DFT results

According to DFT-r2SCAN, tetragonal Fe2NbMn3 (space group P4/mmm) has an average volume per atom of 13.9 Å^3/atom.

At the HSE06+D3(BJ) level, triclinic C15H10O2 (space group P-1) (under 2 GPa pressure) shows an average volume per atom of 8.4 Å^3/atom. As measured, C15H10O2 (P-1) at ambient pressure has a volume of 9.78 Å³/atom (296 K, diffraction).